{"formula": "ordered W0.5Mo0.5SSe", "sg": "Cm", "case": "atomically thin sheet, 1-layer-thick film", "xc": "PBE+D3(BJ)", "calculated minimum direct energy gap [eV]": 1.732, "observed": "W0.5Mo0.5SSe (alloy, P63/mmc): optical gap 1.74 eV (nanostructure, UV-Vis absorbance)"}
{"formula": "Ge2P3Si", "sg": "Cm", "case": "atomically thin sheet, 1-layer-thick film", "xc": "PBE+D3(BJ)", "mean nearest-neighbor separation [Å]": 2.316, "thickness between the outermost atoms [Å]": 4.915, "unit cell dimension a [Å]": 3.585, "b-axis lattice constant [Å]": 20.87}
{"formula": "BiISe", "sg": "Pnma", "case": "(010) slab, film thickness 6.3 Å", "xc": "DFT-LDA", "valence band maximum below the vacuum level [eV]": 5.59, "observed": "BiISe (Pnma): ionisation energy 6.3 eV (approximate; BiOI contamination observed on sample surface)"}
{"formula": "ordered Al0.75Ga0.25BNAs", "sg": "P-6m2", "xc": "mBJ", "remark": "doubtful: the gap is so narrow that the bands may be inverted", "orientationally averaged effective hole mass (harmonic average) [m_0]": 0.197}
{"formula": "Ga12SbSe3Te8", "sg": "P31m", "case": "intermediate pair", "xc": "PBE+D3(BJ)", "remark": "doubtful", "total spin magnetic moment of the cell [μB]": 0.245, "maximum site-projected spin moment [μB]": 0.018, "pair interaction energy E_int (negative values indicate attraction) [eV]": 0.166}
{"formula": "ordered Hf0.5Zr0.5N", "sg": "P-6m2", "case": "neutral zirconium vacancy, 36-atom supercell, referenced to the pure elements", "xc": "PET-OMAD-S (machine-learned potential)", "formation enthalpy [eV]": 4.64}
{"formula": "PdF2", "sg": "Pa-3", "case": "(001) surface, 7.9 Å film", "xc": "r2SCAN meta-GGA", "remark": "doubtful: the cells may differ in a second way, such as a distortion that only some of them made, so their differences needn't come from the stated change", "E_vac − E_CBM [eV]": 6.17}
{"formula": "rutile GeO2", "case": "(100) slab, film thickness 11.0 Å", "xc": "rigid-ion Morse (force field)", "surface energy σ [J m-2]": 2.10}
{"formula": "ScNbO4", "sg": "I41/a", "case": "(001) surface, 10.6 Å film", "xc": "DFT (PBE)", "E_vac − E_CBM [eV]": 4.29}
{"formula": "GeSeSn2Te2", "sg": "P3m1", "case": "(11-20) slab, film thickness 8.5 Å", "xc": "HSE06@PBE", "E_vac − E_CBM [eV]": 3.85}
{"formula": "Cs5RbCl6", "sg": "P-3m1", "case": "(10-10) surface, 8.4 Å film", "xc": "HSE06@PBE", "E_vac − E_CBM [eV]": 1.71}
{"formula": "Co4MnNi3", "sg": "P-4m2", "case": "neutral nickel on the manganese site, 32-atom supercell, referenced to the pure elements", "xc": "PET-OMat-S (machine-learned potential)", "formation enthalpy [eV]": 0.07}
{"formula": "Co3Si", "sg": "P63/mmc", "case": "(0001) surface, 3.9 Å film", "xc": "DFT (PBEsol)", "mean nearest-neighbor separation [Å]": 2.352, "height difference between the highest and lowest nuclei in the film [Å]": 2.059, "minimum distance between any two atoms [Å]": 2.338}
{"formula": "Ni2Pt3Zn", "sg": "C2/m", "xc": "DFT (PBE)", "V/N [Å³ per atom]": 13.8}
{"formula": "NTa", "case": "(10-10)-oriented slab, thickness: approx. 8 Å", "xc": "DFT (PBEsol)", "average DOS within approximately ±0.2 eV of the Fermi level [states/eV per atom]": 0.407}
{"formula": "ordered Si0.5Ge0.5", "sg": "Pnma", "case": "(100) slab, 9.8 Å film with H-terminated surfaces", "xc": "DFT (PBE)", "film thickness t between the outermost non-hydrogen atom centers [Å]": 7.301, "minimum interatomic distance excluding H atoms [Å]": 2.373}